Crystal, Space group, measured, Method, Mean atomic volume [Å³ per atom]
tetragonal Li3BeH5, I4/mcm, -, r²SCAN, 8
hexagonal ThPtGa, P-62m, -, r²SCAN, 21
orthorhombic VMoCr2Ge, Amm2, -, r²SCAN, 13
triclinic Cu3MoO6, P-1, -, r²SCAN, 12
tetragonal Tl2ZnSiTe4, I-42m, -, r²SCAN+rVV10, 30
CoAlSi, P4mm, -, r²SCAN, 13
orthorhombic Na2CdSiO4, Pmn21, -, r²SCAN, 14
cubic LaI2, F-43m, LaI2 (I4/mmm): volume = 35.81 Å³/atom (diffraction), r²SCAN+rVV10, 41
BeSiN2, P-4m2, BeSiN2 (Pna21): volume = 8.36 Å³/atom (diffraction), PBE, 8
monoclinic NbMo2O8, Cm, -, r²SCAN, 14
rhombohedral SmAlO3, -, SmAlO3 (Pnma): volume = 10.46 Å³/atom (diffraction), PBE, 11
orthorhombic KMn2CrO6, Cmcm, -, r²SCAN+U, 14
CsAu2As, Fd-3m, -, HSEsol, 42
C15 YIr2, Fd-3m, volume = 17.58 Å³/atom (diffraction), r²SCAN, 18
orthorhombic CsMnHO, Ima2, -, r²SCAN, 19
trigonal Li7N2Cl, P-3m1, -, HSE06, 11
orthorhombic LaLu3O6, Pmc21, -, r²SCAN, 14
orthorhombic EuCr2B6, Immm, -, PBE, 9
RbSbBrF3, P-1, volume = 22.29 Å³/atom (diffraction), r²SCAN, 23
cubic CoIrBe2, Fm-3m, -, r²SCAN, 10
Hf2Mn3Al, P63/mmc, -, r²SCAN, 16
tetragonal Ba3La2Al2O7(O2)2, I4mm, -, r²SCAN, 14
monoclinic EuLuAgS3, C2/m, -, r²SCAN, 22
rhombohedral MnHfF6, R-3, -, r²SCAN+U, 16